Simulation summary

Tl₂Ag₃InTe₄ (Pmn2₁) was studied in r2SCAN+rVV10, where its energy relative to competing phases equals 34 meV/atom.
GdNiGe₃ (Cmmm) was studied in r2SCAN meta-GGA, where its formation energy per atom equals -0.59 eV atom⁻¹.
Within r2SCAN+U, VReBr₂Cl₄ (C2/m) is found to have a mass density of 4.01 g cm⁻³ and an energy relative to competing phases of 29 meV/atom.
Within r2SCAN meta-GGA, BaGe₂ (P4₃32) is found to have a formation energy per atom of -0.58 eV atom⁻¹.
WMnSb (F4̄3m) was studied in r2SCAN meta-GGA, where its mass density equals 11.84 g cm⁻³, its energy relative to competing phases equals 413 meV/atom and its E_coh per atom equals 4.32 eV atom⁻¹.
Within DFT (PBE), Li₂BaMg₂Si₂ (R3̄m) is found to have a formation energy per atom of -0.32 eV atom⁻¹.
Within r2SCAN meta-GGA, PrMg5Pt2 (Immm) (remark: 4f moments left out) is found to have a total magnetic moment per atom of 0.00 Bohr magnetons per atom.
Na2Ni3Fe2O10 (C2) was studied in r2SCAN meta-GGA, where its formation energy per atom equals -1.34 eV atom⁻¹.
Within a study of an altermagnet's splitting in HSE06 (with r2SCAN+U+rVV10's k-mesh correction), ordered MnI₁.₅Cl₀.₅ (C2) is found to have a mean AM spin splitting at the HSE06 level of 0.073 eV.
KBaBi₂O₆ (Fm3̄m) was studied in DFT (PBE), where its mass density equals 7.09 g cm⁻³, its energy relative to competing phases equals 18 meV/atom, its E_coh per atom equals 4.13 eV atom⁻¹ and its DOS at EF equals 0.08 per eV per atom.
RbCdGeAs2 (P-1) was studied in r2SCAN meta-GGA, where its formation energy per atom equals -0.41 eV atom⁻¹.
Within HSE06 hybrid DFT, CaZrSiO₅ (C2/c) is found to have a theoretical smallest direct gap of 6.29 eV.
Within r2SCAN meta-GGA, Fe2O3 (C2/m) is found to have a formation energy per atom of -1.50 eV atom⁻¹. As measured, Fe2O3 (R-3c) has a formation enthalpy of -823.5 kJ/mol, or -1.707 eV/atom (298 K, Kubaschewski thermochemical tables).
Within r2SCAN+rVV10, PbFCl-type SmOCl (remark: 4f moments left out) is found to have a total magnetic moment per atom of 0.00 Bohr magnetons per atom.
Within r2SCAN meta-GGA, triclinic CuWO4 (P-1) is found to have a mass density of 7.74 g cm⁻³, an energy relative to competing phases of 4 meV/atom and an E_coh per atom of 5.67 eV atom⁻¹. Experimentally, it has a density of 7.79 g/cm³ (distorted wolframite, single crystal, X-ray density, X-ray diffraction).
Ca₂MgN₂ (I4/mmm) was studied in r2SCAN+rVV10, where its mass density equals 2.62 g cm⁻³, its E_coh per atom equals 4.01 eV atom⁻¹ and its DOS at EF equals 0.015 per eV per atom.
BeSiO₂(OH)₂ (P2₁) was studied in r2SCAN+rVV10, where its total magnetic moment per atom equals 0.00 Bohr magnetons per atom.
GdTe (Fm3̄m) was studied in r2SCAN meta-GGA, where its formation energy per atom equals -1.56 eV atom⁻¹.
Within HSE06 hybrid DFT, ThTaO3(BO3) (Cmcm) is found to have a theoretical E_gap of 5.35 eV.
Within r2SCAN+D4, AuCl (Cmcm) is found to have a mass density of 7.95 g cm⁻³ and an energy relative to competing phases of 64 meV/atom. In the lab, AuCl (I41/amd) shows a density of 7.57 g/cm³.
Within r2SCAN+D4, PSF3 (R3m) is found to have a mean atomic volume of 21.9 Å³/atom.
perovskite RbMnF3 (Pm-3m) was studied in r2SCAN meta-GGA, where its mass density equals 4.35 g cm⁻³, its energy relative to competing phases equals -27 meV/atom and its E_coh per atom equals 4.33 eV atom⁻¹. In experiments on RbMnF3 (Pm-3m), the density is 4.317 g/cm³ (cubic perovskite, 300 K, X-ray density).
Within HSE06 hybrid DFT, SrWO₄ (I4₁/amd) is found to have a theoretical E_gap of 6.23 eV.
Within r2SCAN meta-GGA, WMnFeB₂ (Cmmm) is found to have a mass density of 10.59 g cm⁻³, an E_coh per atom of 5.98 eV atom⁻¹ and a DOS at EF of 0.517 per eV per atom.